Simulation summary

formula, space group, method, result, lab value
Ti3Mo2B4C4, R-3m, "r2SCAN, harmonic", "r2SCAN frequency of the lowest optical mode at Γ (negative values denote imaginary frequencies) 50 cm^-1; maximum Γ-point phonon frequency ω_max (r²SCAN, no non-analytic term correction) 837 cm^-1; minimum r2SCAN phonon frequency at cell-doubling zone-boundary points (negative if imaginary) -30 cm^-1; largest imaginary phonon frequency (r2SCAN, given as negative, 0 if none) -30 cm^-1; maximum phonon energy ħω_max (r²SCAN) 842 cm^-1", -
Ca5Pt3, "P63/mcm, No. 193", "r2SCAN, harmonic", "r2SCAN frequency of the lowest optical mode at Γ (negative values denote imaginary frequencies) -20 cm^-1; maximum Γ-point phonon frequency ω_max (r²SCAN, no non-analytic term correction) 285 cm^-1; minimum r2SCAN phonon frequency at cell-doubling zone-boundary points (negative if imaginary) -18 cm^-1; largest imaginary phonon frequency (r2SCAN, given as negative, 0 if none) -20 cm^-1; maximum phonon energy ħω_max (r²SCAN) 285 cm^-1", -
LaInSb, "P4/nmm, No. 129", "r2SCAN+rVV10, harmonic", "r2SCAN frequency of the lowest optical mode at Γ (negative values denote imaginary frequencies) 15 cm^-1; maximum Γ-point phonon frequency ω_max (r²SCAN, no non-analytic term correction) 165 cm^-1; minimum r2SCAN phonon frequency at cell-doubling zone-boundary points (negative if imaginary) -6 cm^-1; maximum phonon energy ħω_max (r²SCAN) 166 cm^-1", -
B8 beryllium selenide, -, "r2SCAN, harmonic", "r2SCAN frequency of the lowest optical mode at Γ (negative values denote imaginary frequencies) -227 cm^-1; maximum Γ-point phonon frequency ω_max (r²SCAN, no non-analytic term correction) 514 cm^-1; minimum r2SCAN phonon frequency at cell-doubling zone-boundary points (negative if imaginary) -190 cm^-1; largest imaginary phonon frequency (r2SCAN, given as negative, 0 if none) -227 cm^-1; maximum phonon energy ħω_max (r²SCAN) 514 cm^-1", "BeSe (F-43m): highest zone-centre phonon = 501 cm⁻¹ (film, Raman scattering)"
LaTh2Ru3, "Pmmn, No. 59", "r2SCAN, harmonic", "r2SCAN frequency of the lowest optical mode at Γ (negative values denote imaginary frequencies) -22 cm^-1; maximum Γ-point phonon frequency ω_max (r²SCAN, no non-analytic term correction) 167 cm^-1; minimum r2SCAN phonon frequency at cell-doubling zone-boundary points (negative if imaginary) -37 cm^-1; largest imaginary phonon frequency (r2SCAN, given as negative, 0 if none) -37 cm^-1; maximum phonon energy ħω_max (r²SCAN) 167 cm^-1", -
La3MoN5, "I4/mcm, No. 140", "r2SCAN, harmonic", "r2SCAN frequency of the lowest optical mode at Γ (negative values denote imaginary frequencies) -115 cm^-1; maximum Γ-point phonon frequency ω_max (r²SCAN, no non-analytic term correction) 908 cm^-1; minimum r2SCAN phonon frequency at cell-doubling zone-boundary points (negative if imaginary) -149 cm^-1; largest imaginary phonon frequency (r2SCAN, given as negative, 0 if none) -149 cm^-1; maximum phonon energy ħω_max (r²SCAN) 915 cm^-1", -
LiTaAl2, "P4/mmm, No. 123", "r2SCAN, harmonic", "r2SCAN frequency of the lowest optical mode at Γ (negative values denote imaginary frequencies) 200 cm^-1; maximum Γ-point phonon frequency ω_max (r²SCAN, no non-analytic term correction) 444 cm^-1; minimum r2SCAN phonon frequency at cell-doubling zone-boundary points (negative if imaginary) 65 cm^-1; largest imaginary phonon frequency (r2SCAN, given as negative, 0 if none) 0 cm^-1; maximum phonon energy ħω_max (r²SCAN) 494 cm^-1; mean vibrational frequency from the r²SCAN functional 266 cm^-1", -
cubic pyrochlore yttrium digermanate, -, "r2SCAN, harmonic", "r2SCAN frequency of the lowest optical mode at Γ (negative values denote imaginary frequencies) 84 cm^-1; maximum Γ-point phonon frequency ω_max (r²SCAN, no non-analytic term correction) 753 cm^-1; minimum r2SCAN phonon frequency at cell-doubling zone-boundary points (negative if imaginary) 86 cm^-1; largest imaginary phonon frequency (r2SCAN, given as negative, 0 if none) 0 cm^-1; maximum phonon energy ħω_max (r²SCAN) 777 cm^-1; mean vibrational frequency from the r²SCAN functional 388 cm^-1", -